Simulation summary

| Compound | Space group | System | experimental value | Method | Remark | Result |
|---|---|---|---|---|---|---|
| SnCu2MgTe4 | P-42m, no. 111 | - | - | DFT (PBEsol) | - | volume per atom 29.3 A^3/atom |
| tetragonal YC2 | I4/mmm | +1% biaxial strain in the (001) plane | - | DFT (PBEsol) | without LO-TO splitting | highest-frequency Γ mode without LO–TO splitting 1651 1/cm |
| Al4CdN4Te | R3m, no. 160 | - | - | DFT (PBEsol) | - | calculated bandgap energy 0.00 eV |
| BaSi6N8O | Imm2, no. 44 | under 6 GPa | - | B3LYP | - | calculated bandgap energy 6.13 eV |
| NbAgRb2O4 | I-4, no. 82 | - | - | MACE-MPA-0 (machine-learned potential) | - | G_Hill 8.69 GPa; Hill-averaged Young's modulus 24.11 GPa; elastic tensor component C11 62.33 GPa; elastic tensor component C12 25.45 GPa; elastic tensor component C13 32.63 GPa; elastic tensor component C33 33.37 GPa |
| ZrHfSe2Te2 | P2/m | - | - | vdW-DF3-opt2 | - | volume per atom 27.5 A^3/atom |
| low-pressure Mg3BN3 | - | (0001) plane strained biaxially by +1.5%, remaining dimensions unchanged | - | DFT (r2SCAN) | - | total energy per atom referenced to zero strain 4.223 meV per atom; average in-plane stress (tensile positive) 3.516 GPa |
| ordered Hf0.75Zr0.25Cl2 | R3m, no. 160 | - | - | rVV10 | - | volume per atom 21.4 A^3/atom |
| RbBrF2 | R-3m, no. 166 | - | - | r2SCAN+D3(BJ) | - | volume per atom 26.5 A^3/atom |
| ZnBeS2 | Pmn2_1, no. 31 | - | - | DFT (LDA) | - | E_f -1.04 eV atom⁻¹ |
| MgHfNi2 | Cmmm | - | - | r2SCAN+rVV10 | - | calculated bandgap energy 0.00 eV |
| WRbCs2O3F3 | R3, no. 146 | - | - | DFT (r2SCAN) | - | E_f -2.77 eV atom⁻¹ |
| Ga2In3Sb3Te3 | Pmm2, no. 25 | - | - | DFT (r2SCAN) | - | electron band mass 0.07 m₀ |
| SnSi2Ge3 | P3m1, no. 156 | - | - | HISS+SOC | doubtful: the gap is so narrow that the bands may be crossed or inverted | calculated minimum direct band gap 0.083 eV |
| RuCuAl | P4/nmm | - | - | DFT (r2SCAN) | - | density of states within about 0.2 eV of the Fermi energy 0.686 states/eV per atom |
| ordered Cd0.25Zn0.75Se | P-4m2, no. 115 | under biaxial strain of -1.5% in the (110) plane | Cd0.25Zn0.75Se (alloy, F-43m): band gap 2.46 eV (film, 15 K, photoluminescence) | hybrid DFT (HSE06) | - | calculated minimum direct band gap 2.011 eV; total energy per atom referenced to zero strain 2.485 meV per atom; average in-plane stress (tensile positive) -1.098 GPa |
| Al2InLi3Se6 | I-4, no. 82 | - | - | MACE-MPA-0 (machine-learned potential) | - | bulk modulus 33 GPa |
| ScNa3P2O8 | C2/m, no. 12 | - | - | DFT (PBEsol) | - | volume per atom 11.8 A^3/atom |
| Li3Zn | I4/mmm, no. 139 | - | - | DFT (PBEsol) | - | density of states within about 0.2 eV of the Fermi energy 0.391 states/eV per atom; Fermi-surface average of v_F 8.294 10⁵ m/s; ħω_p (directional average) 6.836 eV; bare in-plane plasma frequency ω_p,ab 6.865 eV; Drude ħω_p (c-axis component) 6.778 eV; ρ × λ (directional average) 9.176 10⁻¹⁶ Ω m² |
| ordered In0.25Ga0.25Al0.5P | Cm, no. 8 | under biaxial strain of -4.5% in the (001) plane | - | PBE0 | - | calculated minimum direct band gap 2.863 eV |
| ordered FrCl0.25Br0.75 | Pm-3m, no. 221 | - | - | PET-MAD-S 1.6 (machine-learned potential) | - | volume per atom 49.3 A^3/atom |
| HfCd2O4 | C2/m, no. 12 | under biaxial strain of +0.75% in the (001) plane | - | MS-PBEl | - | volume per atom 14.4 A^3/atom |
| Re3C | P-6m2 | - | - | PET-OMAD-S (machine-learned potential) | - | volume per atom 12.2 A^3/atom |
| HgNa2Cs2P2 | R-3m, no. 166 | - | - | BLYP+D3(BJ) | doubtful | direction-averaged optical dielectric constant 5.567; direction-averaged n(0) 2.360 |